PET-OMAD-S (machine-learned potential) predicts that Hf3ZrCN3 [Pm, no. 6] has a bulk modulus of 227 GPa.
PET-MAD-S 1.6 (machine-learned potential) gives B20 NiSi [P213, no. 198] a bulk modulus of 164 GPa. Experiment gives it a bulk modulus of 161 GPa (powder, diamond anvil cell XRD at room temperature).